Calculations on Fe3 Ni3 Pt2 (space group Pmmm) (+1% biaxial strain in the (010) plane, other dimensions held) with PBEsol yield a mean nearest-neighbour distance of 2.583 Å, a shortest Pt–X distance (X in the first shell) of 2.580 Å and a distance from Pt to its farthest first-shell neighbor of 2.595 Å.

With HSE06@PBE, we obtain for a freestanding sheet of Ge1 Se1 (+1.5% uniaxial strain along a shortest lattice vector) a computed VBM–CBM gap of 1.25 eV.

Calculations on AlB2N3 (space group Cmcm) with GLLB-SC yield a computed VBM–CBM gap of 4.78 eV.

With PBE, we obtain for Cd1 Mn1 S2 (space group P3m1) (remark: not the ground state) a volume of 24.1 Å³ per atom.

With PET-OMat-S+D3(BJ) (machine-learned potential), we obtain for Ga1 N3 Sc1 Y1 (space group Imm2) a ΔEf of -1.31 eV atom⁻¹.

With PBE, we obtain for Pt2Cu2InAl (space group P-6m2) a volume of 15.0 Å³ per atom.

With PBE, we obtain for Co1 Mn1 Ni6 (space group P4/mmm) (+4.5% shear strain between [100] and [001]) a magnetization M of 1.14 μB per atom.

With SevenNet-0 (machine-learned potential), we obtain for C3 Ge1 Si4 (space group Cm) a ΔEf of 0.52 eV atom⁻¹.

Calculations on MgCd5Se3Te3 (space group P3m1) with PBEsol yield an electron band mass of 0.07 m₀.

With PET-OMat-S+D3(BJ) (machine-learned potential), we obtain for Ba1 O3 Ti1 (space group Amm2) (-0.75% biaxial strain in the (010) plane) an E_strained − E_unstrained of 1.432 meV per atom and a mean in-plane stress (negative in compression) of -2.376 GPa.

With GFN1-xTB (tight binding), we obtain for ordered GaP0.8Sb0.2 (space group I-4) a frequency of the lowest Γ-point optical mode (negative values denote imaginary frequencies) of 74.07 cm-1.

Calculations on ordered Ga0.5Al0.5P (space group R3m) with SCAN yield a volume of 20.3 Å³ per atom.

With WC, we obtain for Ga2 Ge2 Se5 (space group P-3m1) (remark: doubtful: it includes the strain energy of another functional's geometry) a ΔEf of -0.36 eV atom⁻¹.

With SevenNet-l3i5 (machine-learned potential), we obtain for Hf1 Mo1 N1 (space group P3m1) a C44 of 87.94 GPa, a Poisson's ratio (Voigt–Reuss–Hill average) of 0.374, a longitudinal sound velocity vl (polycrystalline) of 5.682 km s⁻¹, a shear sound speed (polycrystalline) of 2.550 km s⁻¹ and a ΘD (elastic) of 359.8 K.

With PBEsol, we obtain for C3 Cr1 Ta2 (space group Immm) an electronic density of states near the Fermi level (within about 0.2 eV) of 0.383 states/eV per atom, a spin polarisation of the electronic states near the Fermi level of 19.42 % and a largest local magnetic moment (spin contribution) of 1.783 Bohr magnetons.

With PBEsol, we obtain for NaCl-type ZrS a density of 5.962 g/cm^3, a mean nearest-neighbour distance of 2.580 Å, a lattice parameter along the a axis of 5.159 Å and an average distance from the Zr site to its 6 nearest neighbors of 2.580 Å. Experimentally, it has a = 5.25 Å (cF8).

Calculations on Al2 B4 N5 P1 (space group Amm2) with PBE+D3(BJ) yield an electron band mass of 0.46 m₀.

Calculations on Cd3SeTe2 (space group P3m1) with PBE yield a volume of 34.0 Å³ per atom.

With PBEsol, we obtain for InSc2N3 (space group P-3m1) a C33 of 384.9 GPa and a C44 of 102.3 GPa.

With rigid-ion Morse (force field), we obtain for Ca1 O6 Sr1 Ti2 (space group I-42m) a volume of 11.7 Å³ per atom.

Calculations on rhombohedral BiFeO3 (space group R3c) (-0.75% biaxial strain in the (0001) plane) with PBE+U yield a largest local magnetic moment (spin contribution) of 4.119 Bohr magnetons. As measured, unstrained BiFeO3 (R3c) has an ordered moment of 3.75 μB (for Fe).

With r²SCAN+rVV10, we obtain for ordered MoS0.75Te1.25 (space group Cm) a shortest Mo–X distance (X in the first shell) of 2.422 Å and a distance from Mo to its farthest first-shell neighbor of 2.740 Å.

With HSE06, we obtain for ordered Zr0.5Ti0.5O2 (space group Pmmm) a computed VBM–CBM gap of 3.39 eV. As measured, Zr0.5Ti0.5O2 (alloy, Pbcn) has a band gap of 3.65 eV (diffuse reflectance at room temperature).

With PBE, we obtain for Sc2GeSiO7 (space group Cm) a frequency of the lowest Γ-point optical mode (negative values denote imaginary frequencies) of 97.20 cm-1, a mean electronic dielectric constant ε∞ of 3.701 and a zero-frequency electronic refractive index (directional average) of 1.924.

With r2SCAN, we obtain for N4 Nb1 O4 Ta3 (space group Cm) (-2% biaxial strain in the (100) plane) (remark: doubtful) a reciprocal of the direction-averaged inverse hole effective mass of 1.151 m₀ and an E_strained − E_unstrained of 12.22 meV per atom.

With LDA, we obtain for Rb2CsScF6 (space group I4/m) a volume of 18.6 Å³ per atom.

With r2SCAN, we obtain for stannite Cu2MnSnSe4 (space group I-42m) an electronic density of states near the Fermi level (within about 0.2 eV) of 0.034 states/eV per atom, a spin polarisation of the electronic states near the Fermi level of 19.44 % and a largest local magnetic moment (spin contribution) of 4.347 Bohr magnetons.

With MACE-MPA-0 (machine-learned potential), we obtain for Si2 Ta1 V1 (space group Pmm2) (remark: doubtful: it relaxed to a cell whose proportions differ from the given one's by over 8%) a Voigt–Reuss–Hill shear modulus of 67.28 GPa, an isotropic Young's modulus in the Voigt–Reuss–Hill (VRH) scheme of 178.3 GPa, a Poisson's ratio (Voigt–Reuss–Hill average) of 0.325, a longitudinal sound velocity vl (polycrystalline) of 5.639 km s⁻¹, a shear sound speed (polycrystalline) of 2.871 km s⁻¹ and a ΘD (elastic) of 391.4 K.

With PBEsol, we obtain for stannite Cu2HgGeS4 (space group I-42m) (+2.25% biaxial strain in the (001) plane) a volume of 19.7 Å³ per atom. When unstrained Cu2HgGeS4 (I-42m) is measured, the volume is 19.84 Å³/atom (diffraction).

Calculations on TiRu3O8 (space group C2/m) (-3% uniaxial strain along [001]) with LDA yield a volume of 10.1 Å³ per atom.

Calculations on Ge6 Ir7 Mn4 (space group Im-3m) with PBE yield a magnetization M of 0.00 μB per atom.

With PW91, we obtain for C1 Te1 Zn3 (space group Pmmm) an electronic density of states near the Fermi level (within about 0.2 eV) of 0.205 states/eV per atom.